When Zr2BeP2 (space group P63/mmc) is calculated with rev-vdW-DF2, the volume is 15 Å³/atom.
We ran r2SCAN on LiTiOF3 (space group Pna21) and found that its volume is 11 Å³/atom.
We ran r2SCAN+rVV10 on antifluorite dipotassium monoxide and found that its volume is 21 Å³/atom. Measurements on it find a volume of 22.22 Å³/atom (diffraction).
When CsYO2 (space group P63/mmc) is calculated with r2SCANh, the volume is 18 Å³/atom.
When HfCo2P2 (space group Pnma) is calculated with r2SCAN, the volume is 13 Å³/atom.
We ran r2SCAN+U+rVV10 on Rb2MnCl5 (space group P4/mmm) and found that its volume is 30 Å³/atom.
When CsMgBi (space group P4/nmm) is calculated with r2SCAN+rVV10, the volume is 38 Å³/atom.
When NaLiF2 (space group Fd-3m) is calculated with r2SCAN, the volume is 10 Å³/atom.
When Mg3Co4Ge4 (space group Immm) (spin polarization neglected) is calculated with r2SCAN, the volume is 14 Å³/atom.
When PdPtTeO6 (space group P312) is calculated with r2SCAN, the volume is 12 Å³/atom.
When BaFe4Ge4 (space group P4/mmm) is calculated with r2SCAN, the volume is 21 Å³/atom.
We ran r2SCAN+rVV10 on CoO(OH) (cobalt(III) oxide hydroxide) (space group Pmn21) and found that its volume is 7 Å³/atom. When CoO(OH) (P63/mmc) is measured, the volume is 7.77 Å³/atom (diffraction).